DFT results

Yb3Co (Pnma, #62) by HISS => calculated E_gap 0.00 eV
PtNi3 (R-3m, #166), (10-10) face, 6.0 Å thick film by hybrid DFT (HSE06) => calculated E_gap 0.00 eV
RbVBr3 (P63/mmc, #194) by DFT (PBEsol) => E_form -1.33 eV atom⁻¹
Ba2YB2O6Cl (P21/m, #11), Sr_Y, on 1 of 4 sublattice sites by DFT (r2SCAN) => cell parameter a 6.485 Å, cell length b 5.335 Å, cell parameter along the c axis 11.43 Å, average nearest-neighbor distance at the 7-coordinate dopant site 2.495 Å, atomic volume change ΔΩ/Ω0 2.407 %
NbW2Mo3 (Cmmm, #65), (010) face, 4.7 Å thick film by r²SCAN+D3(BJ)-ATM => work function Φ 3.84 eV
CsICl6 (R-3m, #166), (11-20) face, 10.0 Å thick film by DFT (r2SCAN) => specific surface energy 0.04 J m⁻²
Rb4PtAs2 (R-3m, #166) by DFT (r2SCAN) => cell parameter a 5.870 Å, cell parameter along the c axis 28.22 Å, density ρ 4.063 g cm⁻³, mean nearest-neighbour distance 3.028 Å, minimum interatomic distance 2.342 Å
Ta3W3C2N4 (P3m1), neutral N vacancy (site 1 of 4), 48-atom cell by hybrid DFT (HSE06) => average DOS within approximately ±0.4 eV of the Fermi level 0.176 states/eV per atom
Ca2CoWO6 (Fm-3m, #225) by PET-OMat-S (machine-learned potential) => V/N 12.4 Å^3/atom [expt.: Ca2CoWO6 (P21/c): volume 11.67 Å³/atom (diffraction)]
RuPdSi4 (R-3m, #166), Al_Si (4-fold site), Al doping level: 25% by HSEsol => average DOS within approximately ±0.4 eV of the Fermi level 0.403 states/eV per atom
MnZn2WO6 (R3, #146) by DFT (r2SCAN) (remark: not the ground state) => maximum atom-resolved spin moment 4.249 Bohr magnetons
Ta4WMo5 (P4/mmm, #123), (110) face, 4.5 Å thick film by hybrid DFT (HSE06) => average DOS within approximately ±0.2 eV of the Fermi level 0.877 states/eV per atom
TaIr2Ga (I4/mmm) by DFT (PBEsol) => incompressibility 281 GPa
Ga3AlP2SbAs (P1, #1) by OFR2 (remark: doubtful: it includes the strain energy of another functional's geometry) => E_form -0.37 eV atom⁻¹
Mg2LaZn2Sn2 (R-3m, #166), (11-20) face, 11.7 Å thick film by optPBE-vdW => calculated E_gap 0.00 eV
SrMgPt2Zn (I-4m2, #119) by DFT (PBEsol) => E_form -0.68 eV atom⁻¹
MgPdGa (P-62m, #189), (10-10) face, 14.9 Å thick film by hybrid DFT (HSE06) => calculated E_gap 0.00 eV
Ba3Be3AsP2H3 (R3) by DFT (PBEsol) => CBM effective mass 1.67 m_e
LaY3AgAu (I4/mmm) by DFT (PBEsol) => average DOS within approximately ±0.4 eV of the Fermi level 1.060 states/eV per atom, G_VRH 27.29 GPa, Young's modulus (Voigt–Reuss–Hill average) 69.82 GPa, ΔH_mix relative to LaY3Ag2 (P4/mmm) and LaY3Au2 (P4/mmm) -2.465 meV/atom, Hill-averaged Poisson ratio 0.279, polycrystalline longitudinal elastic wave velocity vl 3.434 km/s
HfZr12Zn3 (P4/mmm, #123), neutral C_i, relative to the pure elements, supercell of 32 atoms by MACE-MPA-0 (machine-learned potential) => ΔEf -1.35 eV
AuCu2Zn (Pmmm, #47) by DFT (PBEsol) => incompressibility 154 GPa
In3AlO6 (P-6m2, #187) by SevenNet-0 (machine-learned potential) => G_VRH 53.78 GPa, Young's modulus (Voigt–Reuss–Hill average) 145.1 GPa, elastic constant C11 238.2 GPa, elastic constant C12 155.2 GPa, elastic constant C13 108.8 GPa, elastic constant C33 229.3 GPa
Ca3Ga2Ge2 (Immm, #71), (010) face, 6.7 Å thick film by MACE-MPA-0 (machine-learned potential) => specific surface energy 0.81 J m⁻²
La5FeAg2 (Pbam), (010) surface, 12.2 Å film by AM05 => average DOS within approximately ±0.2 eV of the Fermi level 0.973 states/eV per atom